Simulation summary

LuMnMo2ReO12 in R3 / r²SCAN+U / maximum local magnetic moment: 4.03 Bohr magnetons / μ_0M_s: 0.00 T / energy by which FM order is favored over the best competing order: -5 meV per magnetic atom
Co3CrO4(OH)4 in P-1, no. 2 / r²SCAN+rVV10 / maximum local magnetic moment: 2.34 Bohr magnetons / μ_0M_s: 0.00 T / energy by which FM order is favored over the best competing order: -9 meV per magnetic atom
K2NaCrCl6 in Fm-3m, no. 225 / r²SCAN+U+rVV10 / maximum local magnetic moment: 2.72 Bohr magnetons / μ_0M_s: 0.00 T / energy by which FM order is favored over the best competing order: -2 meV per magnetic atom
chromium tribromide in Pm-3m, no. 221 / r²SCAN+U / maximum local magnetic moment: 3.09 Bohr magnetons / μ_0M_s: 0.00 T / absolute spin polarisation at the Fermi level: 0.0 % / energy by which FM order is favored over the best competing order: -20.6 meV per magnetic atom [lab value: CrBr3 (R-3): saturation magnetisation = 0.339 T (0 K); CrBr3 (rhombohedral BiI3 type, R-3): ordered moment = 2.83 μB (for Cr, polarized neutron diffraction)]
GdNiAl2 in Cmcm, no. 63 / r²SCAN / maximum local magnetic moment: 7.10 Bohr magnetons / μ_0M_s: 1.19 T / absolute spin polarisation at the Fermi level: 40 % / energy by which FM order is favored over the best competing order: 5 meV per magnetic atom
RhPtGa in Pnma, no. 62 / r²SCAN / maximum local magnetic moment: 0.26 Bohr magnetons / μ_0M_s: 0.09 T / absolute spin polarisation at the Fermi level: 10 % / energy by which FM order is favored over the best competing order: 7.7 meV per magnetic atom
AlCrO3 in P21/m / r²SCAN+U / maximum local magnetic moment: 2.37 Bohr magnetons / μ_0M_s: 0.00 T / energy by which FM order is favored over the best competing order: -7.4 meV per magnetic atom
Ni2PdBr6 in P-31m / r²SCAN+rVV10 / maximum local magnetic moment: 1.54 Bohr magnetons / μ_0M_s: 0.00 T / energy by which FM order is favored over the best competing order: -11 meV per magnetic atom
chromium(III) fluoride in Fd-3m, no. 227 / r²SCAN / maximum local magnetic moment: 2.38 Bohr magnetons / μ_0M_s: 0.00 T / energy by which FM order is favored over the best competing order: -11 meV per magnetic atom [lab value: CrF3 (R-3c): ordered moment = 3 μB (for Cr, 4.2 K)]
Ca4MnO5 in C2/m, no. 12 / r²SCAN+U / maximum local magnetic moment: 4.34 Bohr magnetons / μ_0M_s: 0.00 T / energy by which FM order is favored over the best competing order: -3 meV per magnetic atom
Zr3MoO8 in I-42m, no. 121 / r²SCAN / maximum local magnetic moment: 1.05 Bohr magnetons / μ_0M_s: 0.00 T / energy by which FM order is favored over the best competing order: -6 meV per magnetic atom
Mn2Os in Pnma / r²SCAN / maximum local magnetic moment: 3.44 Bohr magnetons / μ_0M_s: 0.00 T / absolute spin polarisation at the Fermi level: 0.0 % / energy by which FM order is favored over the best competing order: -315.4 meV per magnetic atom